Li$_{4}$TeO$_{5}$ [P-1, no. 2] | DFT-PBE | cell volume per atom 10 Å³/atom; vs measured: volume 9.12 Å³/atom (diffraction)
V-Sn compound V$_{3}$Sn [Pm-3n, no. 223] | DFT-r2SCAN | cell volume per atom 16 Å³/atom; vs measured: volume 14.99 Å³/atom (diffraction)
ErNiGe [Pnma] | DFT-PBE | cell volume per atom 17 Å³/atom
rubidium barium arsenide (Rb$_{2}$BaAs$_{2}$) [R3m, no. 160] | DFT-HSE06 | cell volume per atom 39 Å³/atom
cobalt chloride (CoCl$_{2}$) [P4$_{2}$/nmc, no. 137] | r2SCAN+U+rVV10 | cell volume per atom 24 Å³/atom; vs measured: CoCl2 (R-3m): volume 21.09 Å³/atom (diffraction)
SiB$_{3}$O$_{6}$ [P-6, no. 174] | DFT-r2SCAN | cell volume per atom 25 Å³/atom
CaCl2 [Pbca] | r2SCAN+rVV10 | cell volume per atom 25 Å³/atom; vs measured: CaCl2 (Pnnm): volume 28.09 Å³/atom (diffraction)
bismuth palladium oxide (BiPd$_{3}$O$_{4}$) [Fm-3m, no. 225] | DFT-PBE | cell volume per atom 15 Å³/atom
ordered CrSeBr$_{0.5}$Cl$_{0.5}$ [Pmm2, no. 25] | r2SCAN+rVV10 | cell volume per atom 22 Å³/atom
radium barium telluride (RaBaTe$_{2}$) [R-3m, no. 166] | HSEsol | cell volume per atom 44 Å³/atom
BaPoO$_{3}$ [R3c, no. 161] | DFT-HSE06 | cell volume per atom 18 Å³/atom
MnCrTeI [P-3m1] | r2SCAN+rVV10 | cell volume per atom 27 Å³/atom
KNi$_{2}$AsO$_{6}$ [P312, no. 149] | r2SCAN+U | cell volume per atom 13 Å³/atom
Cs$_{2}$Ni(PO$_{4}$)(OH) [P2$_{1}$/m, no. 11] | DFT-r2SCAN | cell volume per atom 16 Å³/atom
chromium(II) phosphate (Cr$_{3}$(PO$_{4}$)$_{2}$) [C2, no. 5] | r2SCAN+U | cell volume per atom 11 Å³/atom
NiTiO3 [P1] | r2SCAN+U | cell volume per atom 10 Å³/atom; vs measured: NiTiO3 (R-3): volume 10.08 Å³/atom (diffraction)
nickel platinum silicide (NiPtSi) [P4/nmm, no. 129] | DFT-r2SCAN | cell volume per atom 13 Å³/atom
palladium rhodium selenide (Pd$_{2}$RhSe$_{6}$) [R-3, no. 148] | DFT-r2SCAN | cell volume per atom 20 Å³/atom
thorium ruthenium phosphide (ThRu$_{2}$P$_{2}$) [I4/mmm, no. 139] | DFT-r2SCAN | cell volume per atom 16 Å³/atom
gadolinium cobalt nickel silicide (GdCo$_{2}$Ni$_{4}$Si$_{4}$) [C2/m, no. 12] | DFT-r2SCAN | cell volume per atom 12 Å³/atom
Li-Ca-Al compound LiCa$_{2}$Al [Fm-3m, no. 225] | DFT-r2SCAN | cell volume per atom 28 Å³/atom
Nd-Pt-In compound NdPtIn [Pnma, no. 62] | DFT-PBE | cell volume per atom 23 Å³/atom
Cs-Hf-Bi compound Cs$_{2}$HfBi$_{2}$ [Ibam, no. 72] | r2SCAN+rVV10 | cell volume per atom 48 Å³/atom
Na$_{2}$CaSbH [P4/mmm, no. 123] | DFT-HSE06 | cell volume per atom 22 Å³/atom